Compound	Space group	Case	Theory	Remark	Result	observed
Cr$_{2}$FeSe$_{4}$	C2/m	(010)-oriented surface, 7.2 Å thin film	r2SCAN meta-GGA	-	nearest-neighbor distance averaged over all atoms 2.442 Å; z$_{max}$ − z$_{min}$ of the slab's atomic positions 5.985 Å; smallest interatomic separation 2.398 Å	-
GaGeIn$_{2}$La$_{6}$	F222	-	DFT (PBEsol)	-	ΔE$_{f}$ -0.54 eV/atom	-
Na2LiPSe4	I-4	(100) surface, 10.7 Å film	HISS	-	calculated minimum direct band gap 3.000 eV	-
Ca$_{6}$Mg$_{2}$O	Fm$\bar{3}$m	point defect N$_{O}$, 1 in every 4 substituted	HSE06 hybrid DFT	-	D(E) averaged from about 0.4 eV below to about 0.4 eV above E$_{F}$ 0.595 states/eV per atom	-
FeOCl-type zirconium nitride chloride	-	2D sheet, 3 monolayers	rVV10	-	ionisation energy 6.62 eV	-
Ru2AgCu3	Amm2	(010) surface, 7.5 Å film	DFT (PBEsol)	-	workfunction 4.62 eV	-
Co$_{5}$Ge$_{2}$RuSi	Amm2	-	HISS	-	net magnetic moment μ 0.95 μB per atom	-
CaGe$_{3}$V	P6$_{3}$/mmc	(10$\bar{1}$0)-oriented surface, 15.9 Å thin film	HISS	-	workfunction 4.11 eV	-
FeGa$_{2}$MnPt$_{2}$Ti$_{2}$	P$\bar{4}$m2	point defect Cu$_{Mn}$, 1 in every 4 substituted	DFT (PBEsol)	-	ΔE$_{sub}$ 0.06 eV	-
Ti4Si2CN	P-3m1	Al substituting for Si, 1 in 8	r²SCAN+D3(BJ)	-	D(E) averaged from about 0.4 eV below to about 0.4 eV above E$_{F}$ 0.385 states/eV per atom	-
AuGaTe2	Ibam	-	r²SCAN+D3(BJ)	-	lattice constant a 7.181 Å; cell length b 9.642 Å; lattice parameter c 6.647 Å; density 7.532 g/cm3; nearest-neighbor distance averaged over all atoms 2.610 Å; avg. interlayer spacing 4.821 Å	-
BiSF	P63mc	(11-20) surface, 4.0 Å film	N12	doubtful: it includes the strain energy of another functional's geometry	surface energy 0.24 J/m^2	-
STeY$_{2}$	P6$_{3}$/mmc	(11$\bar{2}$0)-oriented surface, 8.0 Å thin film	DFT-LDA	-	D(E) averaged from about 0.2 eV below to about 0.2 eV above E$_{F}$ 0.773 states/eV per atom	-
A15 Mo3Si	Pm-3n	Nb substituting for Si, 1 in 8	DFT (PBEsol)	-	D(E) averaged from about 0.4 eV below to about 0.4 eV above E$_{F}$ 0.556 states/eV per atom	-
Co$_{2}$Mn$_{3}$	C2/m	(110)-oriented surface, 8.8 Å thin film	SG4	doubtful: it includes the strain energy of another functional's geometry	surface energy 3.81 J/m^2	-
InPt$_{3}$	C2/m	-	r²SCAN-L	-	D(E) averaged from about 0.4 eV below to about 0.4 eV above E$_{F}$ 0.606 states/eV per atom	-
Ag5In	R3m	-	HSE06 hybrid DFT	doubtful	D(E) averaged from about 0.4 eV below to about 0.4 eV above E$_{F}$ 0.209 states/eV per atom	-
AlCu$_{2}$InS$_{2}$Se$_{2}$	C2	(100)-oriented surface, 5.5 Å thin film	HSE06 hybrid DFT	-	nearest-neighbor distance averaged over all atoms 2.324 Å; z$_{max}$ − z$_{min}$ of the slab's atomic positions 5.470 Å; smallest interatomic separation 2.185 Å	-
NiPt$_{3}$V$_{6}$	Amm2	-	PET-OMat-S (machine-learned potential)	-	bulk modulus K 213 GPa	-
Ag$_{2}$K$_{2}$S$_{4}$Zr	C2	neutral point defect Vac$_{Zr}$, supercell of 36 atoms	HSE06 hybrid DFT	-	calculated maximum gap around the Fermi energy 1.734 eV; calculated occupied-unoccupied gap 0.169 eV; largest local magnetic moment (spin contribution) 0.633 μ_B	-
SnZrO3	R-3	-	r2SCAN meta-GGA	doubtful	electron effective mass m* 0.96 m_0	-
MoIr5RhGa	Pmmm	-	DFT (PBEsol)	-	bulk modulus K 325 GPa	-
MgZr$_{2}$	-	(10$\bar{1}$1)-oriented film, ~14 Å thick	r2SCAN meta-GGA	-	D(E) averaged from about 0.2 eV below to about 0.2 eV above E$_{F}$ 0.791 states/eV per atom	-
Ag$_{3}$AuIn$_{4}$O$_{8}$	R$\bar{3}$m	-	HSE06 hybrid DFT	-	V/N 14.8 Å³/atom	-
MoPd$_{3}$Pt$_{3}$	P6$_{3}$/m	(0001)-oriented surface, 6.7 Å thin film	r²SCAN+rVV10	-	surface energy 2.18 J/m^2	-
AlGa$_{2}$Ru$_{3}$	Cmmm	-	TM	doubtful: it includes the strain energy of another functional's geometry	ΔE$_{f}$ -0.48 eV/atom	-
C$_{3}$O$_{2}$Zr$_{6}$	C2/m	-	MACE-MPA-0 (machine-learned potential)	-	lowest q = 0 optical phonon frequency ν$_{opt}$ (minus sign if imaginary) 140.2 1/cm	-
GeHfSe	P4/nmm	(100)-oriented surface, 3.7 Å thin film	MACE-MPA-0 (machine-learned potential)	-	surface energy 0.69 J/m^2	-
Sc3MoN4	P2/c	B substituting for N (next to 1 Mo and 5 Sc), 1 in 16	r²SCAN+SOC	-	D(E) averaged from about 0.4 eV below to about 0.4 eV above E$_{F}$ 0.209 states/eV per atom	-
CaCdMg$_{2}$Se$_{2}$Te$_{2}$	I4/mmm	-	DFT (PBEsol)	-	V/N 25.0 Å³/atom	-
W5Ta3Mo	Imm2	-	DFT (PBEsol)	-	D(E) averaged from about 0.4 eV below to about 0.4 eV above E$_{F}$ 0.472 states/eV per atom; alloy formation enthalpy from the I4/mmm parent compounds W$_{5}$Mo$_{4}$ and W$_{5}$Ta$_{4}$ -37.30 meV/atom	-
CsCu$_{5}$Se$_{3}$	Pmma	-	HSE06 hybrid DFT	-	calculated minimum direct band gap 1.081 eV	band gap 1.4 eV (optical absorption)